Se₃Te (space group No. 152); r2SCAN+rVV10; mean atomic volume 28.4 Å³/atom
As₆Sn₂Sr₅ (space group No. 55); r2SCAN+rVV10; ρ 4.99 g cm⁻³; formation energy with respect to competing phases -17 meV atom⁻¹; atomisation energy per atom 3.78 eV atom⁻¹
CsGaIn₂Sb₂Te₂ (space group No. 119); r2SCAN+rVV10; bulk elastic modulus 33 GPa
copper germanate (space group No. 12); r2SCAN+U+rVV10; total magnetic moment per atom 0.00 μ_B/atom
YThGe2 (space group Cmcm); DFT (r2SCAN); ρ 7.53 g cm⁻³; formation energy with respect to competing phases 21 meV atom⁻¹; atomisation energy per atom 5.38 eV atom⁻¹; DOS at the Fermi level 0.37 per eV per atom
Co3CuSi4 (space group R3); DFT (r2SCAN); computed band-gap energy 0.00 eV
C₃PtW₄ (space group No. 187); DFT (r2SCAN); mean atomic volume 11.7 Å³/atom
Au₂NiPd₂ (space group No. 139); r2SCAN+rVV10; shear modulus μ 45 GPa; Young's modulus 126 GPa
Y2Ru3Ir (space group R-3m), (21-31) surface; DFT (r2SCAN); surface energy γ 2.10 J m-2
Mg5ZnO6 (space group C2/m), (10-1) surface; DFT (r2SCAN); surface energy γ 1.04 J m-2
N₂₀Ti₁₉ (space group No. 123); DFT (r2SCAN); total magnetic moment per atom 0.00 μ_B/atom
ClGaS₄Sb₂ (space group No. 11); r2SCAN+rVV10; ρ 3.88 g cm⁻³; formation energy with respect to competing phases 39 meV atom⁻¹; atomisation energy per atom 3.33 eV atom⁻¹
HfLiSe₄Tm (space group No. 91); G0W0@r2SCAN, before the exciton (remark: 4f levels left out); computed Eg (G0W0, no excitonic correction) 2.56 eV
SnAs2O7 (space group P212121); DFT (r2SCAN); computed band-gap energy 2.76 eV
As₂H₆Si₃(1 0 0) (space group No. 217); DFT (r2SCAN); surface energy γ 0.02 J m-2
AsBiO₃(1 1 0) (space group No. 18); DFT (r2SCAN); surface energy γ 0.15 J m-2
Ir₃SnTe₅ (space group No. 10); DFT (r2SCAN); bulk elastic modulus 117 GPa
AlB₅Cr₄ (space group No. 38); DFT (r2SCAN); maximum local magnetic moment 1.51 μB; μ0M 0.00 T; magnitude of the spin polarisation of the Fermi-level density of states 0.00 %; min(E_non-FM) − EFM -10 meV per magnetic atom
HfNi(0 0 1) (space group No. 62), without spin polarization; DFT (r2SCAN); work function 3.84 eV
Rb2GeW3O12 (space group P4332); DFT (r2SCAN); ρ 6.33 g cm⁻³; formation energy with respect to competing phases -11 meV atom⁻¹; atomisation energy per atom 5.82 eV atom⁻¹
praseodymium niobate (space group No. 15); hybrid DFT (HSE06) (remark: 4f levels left out); computed direct band gap 5.38 eV
B₂HfNi (space group No. 63), compare: mixture; RPBE; RPBE band gap 0.00 eV
uranyl molybdate (space group No. 12); r2SCAN+rVV10; formation enthalpy -2.65 eV atom⁻¹; vs measured: UMoO6 (P21/c): formation enthalpy -1972 kJ/mol (give or take 0.017, at 298 K, by scanning calorimetry of its decomposition)
B₈Ba₂₃HgO₂₄Sb₈(1 1 2) (space group No. 8); DFT (r2SCAN); surface energy γ 0.60 J m-2
Hg₄MgTe₅ (space group No. 119), H in an interstitial position (Hᵢ); a hydrogen-like model (on r2SCAN+rVV10's band mass) (remark: a hydrogen-like estimate); min(ET − EV, EC − ET) for the deepest defect level 0.00 eV; donor transition level below the conduction band minimum 0.00 eV
Cu3Ti-type Cu₃Sn; DFT (r2SCAN); bulk elastic modulus 125 GPa; vs measured: bulk modulus 113.8 GPa (ultrasonic pulse-echo)
manganese dichloride (space group No. 164), scheme: MBD-FI, parts: layers; HSE06+TS (on r2SCAN+rVV10's structures); E_exf (HSE06+TS) 14.8 meV/Å^2
BiCs₂Cu (space group No. 63); r2SCAN+rVV10; ρ 5.47 g cm⁻³; formation energy with respect to competing phases 95 meV atom⁻¹; atomisation energy per atom 2.38 eV atom⁻¹
BaLa₃S₄ (space group No. 194); hybrid DFT (HSE06); computed band-gap energy 0.00 eV
CuS₄Se₄Zr₄ (space group No. 216); DFT (r2SCAN); formation enthalpy -1.55 eV atom⁻¹
B₆Ba₂S₁₂Sr (space group No. 148); DFT (r2SCAN); mean atomic volume 23.6 Å³/atom
Ni6AuGe2 (space group P-3m1), (0001) surface, slab: large; learned potential, on a structure that it relaxed and DFT didn't; hydrogen adsorption energy predicted by a machine-learning interatomic potential on a structure optimised by the potential rather than by DFT -0.89 eV; chlorine adsorption energy predicted by a machine-learning interatomic potential on a structure optimised by the potential rather than by DFT -1.58 eV; E_ads(H) − E_ads(Cl) from an MLIP (MLIP-relaxed structure, no DFT relaxation) 0.69 eV